Simulation summary

## trigonal MoW2 in P-3m1, no. 164, +0.75% (0001) biaxial strain
AM05 results
density of states within about 0.2 eV of the Fermi level: 0.494 states/eV per atom
mean Fermi velocity: 7.842 10⁵ m/s

## cubic Ge in Ia-3, no. 206, (110)-plane biaxial strain: +3%, cell clamped out of plane
GGA-PBEsol results
density of states within about 0.2 eV of the Fermi level: 0.207 states/eV per atom
energy relative to the unstrained cell: 17.42 meV/atom
mean in-plane stress, positive in tension: 4.158 GPa

## tetragonal BiGaPb2O6 in P4/mmm, no. 123
WC results
remark: doubtful
density of states within about 0.2 eV of the Fermi level: 0.096 states/eV per atom

## monoclinic Ni3Pd2PtSi3 in Pm, no. 6, +1% (001) biaxial strain
GGA-PBE results
density of states within about 0.2 eV of the Fermi level: 0.248 states/eV per atom
energy relative to the unstrained cell: 1.260 meV/atom
mean in-plane stress, positive in tension: 1.634 GPa

## HfFe2 in Fd-3m, spins alternating (001) planes
GGA-PBE results
density of states within about 0.2 eV of the Fermi level: 1.444 states/eV per atom
largest spin moment on one atom: 0.721 μB

## rhombohedral NiPt2RuSi2 in R-3m, no. 166, under 10 GPa pressure
LDA results
density of states within about 0.2 eV of the Fermi level: 0.817 states/eV per atom

## orthorhombic PbSi2CGe2 in Imm2, no. 44, at the lattice parameters of SnSi2CGe2
GGA-PBE results
density of states within about 0.2 eV of the Fermi level: 0.262 states/eV per atom

## Fe5Co4Pt in P4/mmm
LDA results
density of states within about 0.2 eV of the Fermi level: 0.877 states/eV per atom
spin polarisation near the Fermi level: -56.72 %
largest spin moment on one atom: 2.689 μB

## cubic MoBaO3, under 2 GPa pressure
GGA-PBEsol results
density of states within about 0.2 eV of the Fermi level: 0.360 states/eV per atom

## LaCu2 in P6/mmm
GGA-PBEsol results
density of states within about 0.2 eV of the Fermi level: 0.617 states/eV per atom
mean Fermi velocity: 5.356 10⁵ m/s

## trigonal PtTe2 in P-3m1, no. 164
LDA results
density of states within about 0.2 eV of the Fermi level: 0.438 states/eV per atom

## CaSn2ZnS4 in P4mm, at 2 GPa
r²SCAN+rVV10 results
density of states within about 0.2 eV of the Fermi level: 0.148 states/eV per atom

## δ′-NbN in P6_3/mmc, no. 194, under uniaxial strain of +1.6% in the [1-100] direction
LAK results
density of states within about 0.2 eV of the Fermi level: 0.276 states/eV per atom
mean Fermi velocity: 4.335 10⁵ m/s

## orthorhombic VMnP2 in Pmn2_1, no. 31
RPBE results
density of states within about 0.2 eV of the Fermi level: 0.738 states/eV per atom

## orthorhombic Al4CuNiPt2 in Amm2, no. 38, +3% shear deformation between [001] and [010]
GGA-PBE results
density of states within about 0.2 eV of the Fermi level: 0.288 states/eV per atom
energy relative to the unstrained cell: 3.474 meV/atom
shear stress: 2.648 GPa

## trigonal Nb2TiCN2 in P3m1, no. 156, under uniaxial strain of +2.4% in the [11-20] direction
GGA-PBEsol results
density of states within about 0.2 eV of the Fermi level: 0.447 states/eV per atom
energy relative to the unstrained cell: 6.058 meV/atom
uniaxial stress, positive in tension: 8.495 GPa

## orthorhombic WVCN in Pmm2, no. 25, at the lattice parameters of TaWCN
GGA-PBEsol results
density of states within about 0.2 eV of the Fermi level: 0.158 states/eV per atom
mean Fermi velocity: 2.876 10⁵ m/s

## trigonal Al2Te3 in P-3m1, no. 164, under uniaxial strain of +2.4% in the [11-20] direction
r²SCAN+rVV10 results
density of states within about 0.2 eV of the Fermi level: 0.267 states/eV per atom

## cubic perovskite RuSrO3, under 7.5 GPa pressure
GGA-PBE results
density of states within about 0.2 eV of the Fermi level: 0.542 states/eV per atom
spin polarisation near the Fermi level: 4.60 %
largest spin moment on one atom: 0.786 μB
experiment: RuSrO3 (Pnma) at ambient pressure: ordered moment = 1.4 μB (for Ru, neutron powder diffraction)

## trigonal PbSi3C3Sn in P3m1, no. 156
r²SCAN results
density of states within about 0.2 eV of the Fermi level: 0.187 states/eV per atom

## monoclinic Pt4SiGe3 in Pm, no. 6
GGA-PBE results
density of states within about 0.2 eV of the Fermi level: 0.248 states/eV per atom

## monoclinic Ni2Pd3VSiGe2 in Pm, no. 6, -2.4% (001) biaxial strain
GGA-PBEsol results
density of states within about 0.2 eV of the Fermi level: 0.651 states/eV per atom
spin polarisation near the Fermi level: -12.24 %
largest spin moment on one atom: 0.930 μB
energy relative to the unstrained cell: 8.687 meV/atom
mean in-plane stress, positive in tension: -4.539 GPa

## rhombohedral CuSn in R-3m, no. 166
vdW-DF-cx results
density of states within about 0.2 eV of the Fermi level: 0.361 states/eV per atom
mean Fermi velocity: 12.24 10⁵ m/s

## GaBNSb in P3m1
r²SCAN results
density of states within about 0.2 eV of the Fermi level: 0.118 states/eV per atom

## monoclinic CoNi3B4 in Pm, no. 6
GGA-PBE results
density of states within about 0.2 eV of the Fermi level: 0.529 states/eV per atom

## orthorhombic Nb3TaCN3 in Pmm2, no. 25
LAK results
density of states within about 0.2 eV of the Fermi level: 0.384 states/eV per atom

## rhombohedral Sn2CuAgNi4 in R-3m, no. 166, +2.4% uniaxial deformation along [1-100], cell otherwise fixed
LDA results
density of states within about 0.2 eV of the Fermi level: 0.581 states/eV per atom

## tetragonal LaGdSi4 in I-4m2, no. 119
LDA results
density of states within about 0.2 eV of the Fermi level: 0.608 states/eV per atom
spin polarisation near the Fermi level: -14.57 %
largest spin moment on one atom: 6.842 μB

## tetragonal Au2Mn in I4/mmm, no. 139
AM05 results
density of states within about 0.2 eV of the Fermi level: 0.330 states/eV per atom
mean Fermi velocity: 7.854 10⁵ m/s
spin polarisation near the Fermi level: -7.66 %
largest spin moment on one atom: 3.999 μB
experiment: ordered moment = 3 μB (CaC2 type, for Mn)

## Heusler Rh2MnGe
AM05 results
density of states within about 0.2 eV of the Fermi level: 0.520 states/eV per atom
mean Fermi velocity: 3.726 10⁵ m/s
spin polarisation near the Fermi level: 4.26 %
largest spin moment on one atom: 3.605 μB

## hexagonal WC in P6_3mc, no. 186, +1% (0001) biaxial strain
TPSS results
remark: doubtful
density of states within about 0.2 eV of the Fermi level: 0.415 states/eV per atom

## RuSb4 in P21/c
GGA-PBE results
density of states within about 0.2 eV of the Fermi level: 0.496 states/eV per atom
shear modulus (Hill average): 26.59 GPa
Young's modulus (Hill average): 71.70 GPa
Poisson's ratio (Hill average): 0.348
longitudinal speed of sound in a polycrystal: 3.882 km/s
transverse speed of sound in a polycrystal: 1.875 km/s